formula	space group	case	method	remark	result	expt.
YRe₂GeC	Cmcm, #63	-	PW91	-	volume 16.4 Å3/atom	-
Ga2AlN3	Immm	Ti substituting for Ga, 1 in 10	GGA-PBEsol	doubtful: the moment doesn't fit the electron count, so bands are partly filled on this k-mesh	total magnetic moment per cell 0.634 Bohr magnetons; largest atomic spin magnetic moment 0.516 Bohr magnetons	-
Cs4NF	C2/m	(010) surface, 9.0 Å film	WC	doubtful: the pseudopotential, basis or grid may have caused an error	E_vac − E_F 0.44 eV	-
MnCoF₄	Cmmm, #65	(100) face, 6.7-Å-thick slab	GGA-PBEsol	not the ground state	largest atomic spin magnetic moment 3.925 Bohr magnetons	-
Au₃PS₃	R3c, #161	-	GGA-PBEsol	-	C33 44.12 GPa; C44 8.51 GPa; highest Γ-point phonon frequency of the simulation cell 415.5 cm-1; polycrystalline Poisson's ratio ν (Hill average) 0.396; polycrystalline longitudinal sound velocity 2.353 km s⁻¹; aggregate shear-wave velocity V_S 0.978 km s⁻¹	-
ZrTiSi2	Pmn21	(100) surface, 7.4 Å film	PW91	doubtful: it includes the strain energy of another functional's geometry	E_surf 1.80 J m-2	-
YSc₂N₃	Immm, #71	(010) face, 6.9-Å-thick slab	LDA	-	computed E_gap 0.00 eV	-
zinc-blende GaAs	F-43m	(110) surface, 16.3 Å film	HSE06@PBE	-	VBM depth below vacuum 5.25 eV	ionisation energy 5.5 eV (zinc blende, single crystal, (110) face, cleaved in UHV)
MgSiN₂	R3m, #160	(112̄0) face, 7.7-Å-thick slab	PET-OMat-S (machine-learned potential)	-	E_surf 1.02 J m-2	-
Sr₂HfZrO₆	P2₁/c, #14	(001) face, 8.8-Å-thick slab	r2SCAN+rVV10	-	E_vac − E_CBM 2.01 eV	-
CaMg₂Sb₂	P3̄m1, #164	(101̄1) face, 17.7-Å-thick slab	HSE06	-	computed E_gap 1.51 eV	-
rhombohedral Sb₂Se₃	-	2D form, 1-layer-thick film	LDA	-	computed E_g^dir 0.874 eV	bulk Sb2Se3 (phase not stated): smallest direct gap 1.17 eV (polycrystal, stoichiometric)
MgAl₅	C2/m, #12	(010) face, 4.4-Å-thick slab	r²SCAN	-	E_vac − E_F 4.07 eV	-
MgZn₂Te₃	P3m1, #156	(112̄0) face, 6.5-Å-thick slab	HSE06@PBE	-	computed E_g^dir 2.788 eV	-
ordered PbSe₀.₅Te₀.₅	P4mm, #99	(110) face, 9.5-Å-thick slab	HSE06@PBE	-	VBM depth below vacuum 4.84 eV	-
In₃AsSb₂	P3̄m1, #164	selenium substitutional on arsenic, substitution level 1/4	GGA-PBEsol	-	substitution energy E_sub -0.87 eV	-
ordered Mg₀.₅Zn₀.₅O	Cm, #8	nitrogen substitutional on oxygen (site 5 of 6), with 8.33% nitrogen	GGA-PBE	-	unit-cell edge length a 11.91 Å; b-axis lattice constant 3.311 Å; unit cell dimension c 7.740 Å; average distance from the dopant site to its 4 nearest neighbors 2.032 Å; ΔV_atom/V_atom 0.849 %	-
TiAuAg₂	P4/mmm, #123	-	GGA-PBE	-	net spin moment 0.28 μB/atom	-
α-MoSi₂	I4/mmm, #139	(110) face, 13.5-Å-thick slab	r²SCAN	-	E_vac − E_F 4.10 eV	MoSi2 (I4/mmm): work function 4.73 eV
YSc3In2P5N	C2/m	-	GGA-PBEsol	-	mean density of states in a window of roughly ±0.4 eV centred on E_F 0.200 states/eV per atom	-
WReO₆	P4/mmm, #123	neutral rhenium-on-tungsten antisite defect, 32-atom simulation cell	GGA-PBE	-	average outward displacement of the defect's nearest neighbors -0.019 Å; maximum change in position of a host atom 0.024 Å	-
HfZrTi2N2	Cmmm	(100) surface, 10.4 Å film	GGA-PBEsol	-	mean density of states in a window of roughly ±0.2 eV centred on E_F 0.683 states/eV per atom	-
CrFeO₃	R3̄, #148	neutral iron-on-chromium antisite defect, 40-atom simulation cell	r2SCAN+rVV10	-	computed maximum bandgap in the neighbourhood of the Fermi energy 0.868 eV; computed energy gap between occupied and unoccupied states 0.868 eV	undoped CrFeO3 (alloy, R-3c): band gap 1.67 eV (diffuse reflectance at room temperature)
PbS	P6₃mc, #186	-	GGA-PBEsol	-	E_form -0.49 eV per atom	PbS (Fm-3m): formation enthalpy -100.4 kJ/mol (298 K)
rock-salt InTe	-	-	revPBE+D3(BJ)	-	mean density of states in a window of roughly ±0.2 eV centred on E_F 0.462 states/eV per atom	-
Rb₄Al₃GaO₈	P4̄m2, #115	-	GGA-PBE	doubtful: it includes the strain energy of another functional's geometry	mixing enthalpy with respect to Fd3̄m RbAlO₂ and Fd3̄m RbGaO₂ 0.011 meV/atom	-
PtPdSi₂	Pmn2₁, #31	(100) face, 3.6-Å-thick slab	GGA-PBEsol	-	E_vac − E_F 4.91 eV	-
anhydrite (CaSO4)	Cmcm	-	LDA	-	volume 12.2 Å3/atom	volume 12.73 Å³/atom (diffraction)
SrS	-	(001) film, about 12 Å thick, with Ba for the outermost Sr	GGA-PBEsol	-	E_vac − E_CBM 1.17 eV	-
SrTiO₃	Amm2, #38	neutral titanium vacancy, 30-atom simulation cell	GGA-PBE	-	total magnetic moment per cell 4 Bohr magnetons; largest atomic spin magnetic moment 0.512 Bohr magnetons	-
Fe₂RhCo	Cmcm, #63	-	LDA (VWN)	-	mean density of states in a window of roughly ±0.2 eV centred on E_F 0.982 states/eV per atom; spin polarization around the Fermi energy -72.20 %; largest atomic spin magnetic moment 2.906 Bohr magnetons	-
Mg₄AlSb	R3̄m, #166	(112̄0) face, 7.0-Å-thick slab	LDA	doubtful: it includes the strain energy of another functional's geometry	E_surf 0.73 J m-2	-